Calculated properties

Ga2Al4AsPSb4 [P3m1], -0.8% biaxial strain in the (0001) plane by PBE (remark: doubtful: the gap is so narrow that the bands may be crossed or inverted) => computed direct gap E_g,dir 0.101 eV
HgCdSTe [No. 25] by HSE06 => computed direct gap E_g,dir 0.570 eV
TiZrBa₂O₆ [No. 225] by PBE0 => computed direct gap E_g,dir 4.562 eV
ZnMg₆S₇ [No. 166] by LDA (VWN) => computed direct gap E_g,dir 2.096 eV
In₄Te₂SeS [No. 156] by PBE+D3(BJ) (remark: doubtful: the gap is so narrow that the bands may be crossed or inverted) => computed direct gap E_g,dir 0.159 eV
MoSSe, sheet, under an in-plane biaxial strain of +3% by HSE06@PBE => computed direct gap E_g,dir 1.662 eV
caesium lead iodide [No. 221] by LDA (VWN) => computed direct gap E_g,dir 1.176 eV
ZrAl₂CaO₆ [No. 123], lattice parameters set to SrAl₂ZrO₆ values by HSE06@PBE => computed direct gap E_g,dir 4.365 eV
SnC₂O₆ [No. 21] by HSE06@PBE => computed direct gap E_g,dir 4.278 eV
ZnMgSe₂ [No. 156], +2.4% (0001) biaxial strain by PBE => computed direct gap E_g,dir 1.310 eV
tritin tetranitride [No. 220] by optB86b-vdW => computed direct gap E_g,dir 0.226 eV; vs experiment: Sn3N4 (γ, spinel, Fd-3m): band gap 1.6 eV (direct, approximate)
lead metastannate [No. 38] by mBJ => computed direct gap E_g,dir 2.880 eV; vs experiment: PbSnO3 (Fd-3m): band gap 2.8 eV (powder, UV-vis diffuse reflectance)